compound & space group & case & method & remark & result & lab value \\
\hline
GaCd2LiS4 & I-42m, no. 121 & - & MACE-MPA-0+D3(BJ) (machine-learned potential) & - & volume 22.4 A^3/atom & - \\
GaInAl4P4As2 & Cm, no. 8 & - & DFT-PBEsol & - & electron band mass 0.33 m_e & - \\
C4H10N2O4 & Pccn, no. 56 & - & r2SCAN+D3(BJ) & - & longest O bond length in the first coordination shell 1.267 Å & - \\
AlNaSi & P4/nmm, no. 129 & (001) biaxial strain, ε = +1% & PBEsol+D3(BJ) & - & volume 19.9 A^3/atom & unstrained AlNaSi (P4/nmm): volume = 21.03 Å³/atom (diffraction) \\
Zr4BN3 & Pm-3m, no. 221 & external pressure of 6 GPa & DFT-PBEsol & - & volume 12.0 A^3/atom & - \\
lanthanum gallium oxide & Imma, no. 74 & - & DFT-PBEsol & - & Hill shear modulus 73.04 GPa; Young's modulus (Voigt–Reuss–Hill average) 192.9 GPa; Hill-averaged Poisson ratio 0.321; longitudinal sound velocity v_l (polycrystalline) 6.159 km s⁻¹; aggregate shear-wave velocity V_S 3.165 km s⁻¹ & - \\
neptunium(IV) bromide & I4_1/amd, no. 141 & (100) in-plane biaxial strain of +2.25%, no out-of-plane cell relaxation & DFT-PBEsol & doubtful & N(E) within ~0.2 eV of E_F 1.507 states/eV per atom; spin polarization near the Fermi level 100 % & - \\
Au4SrSb4 & I4/m, no. 87 & - & PET-OMAD-S (machine-learned potential) & - & volume 24.7 A^3/atom & - \\